DFT results

We ran DFT-r2SCAN on monoclinic Ga<sub>3</sub>AuCa<sub>2</sub> (Cm) (ε_[001] = -0.8%, uniaxial) and found that its volume per atom is 21.0 Å^3/atom.

When rhombohedral Al<sub>2</sub>GaLuSe<sub>6</sub> (R3m) is calculated with DFT-r2SCAN, the volume per atom is 25.1 Å^3/atom.

When orthorhombic Hf<sub>4</sub>CN<sub>3</sub> (Pmmm) is calculated with TM, the volume per atom is 11.7 Å^3/atom.

When In2Al3As5 (I-4m2) is calculated with DFT-PBEsol, the volume per atom is 24.8 Å^3/atom.

We ran SCAN+rVV10 on Al6WO12 (R-3) and found that its volume per atom is 9.0 Å^3/atom.

In the lab, unstrained Nb3Ge (Pm-3n) shows a volume of 17.25 Å³/atom (diffraction). When A15 niobium-germanium (ε_[110] = +1.5%, uniaxial) is calculated with TM, the volume per atom is 16.9 Å^3/atom.

When cubic In<sub>3</sub>CuBa (Pm-3m) is calculated with DFT-PBEsol, the volume per atom is 27.0 Å^3/atom.

When monoclinic ScNbO<sub>4</sub> (scandium niobate) (C2/c) is calculated with PET-OMat-S (machine-learned potential), the volume per atom is 11.4 Å^3/atom.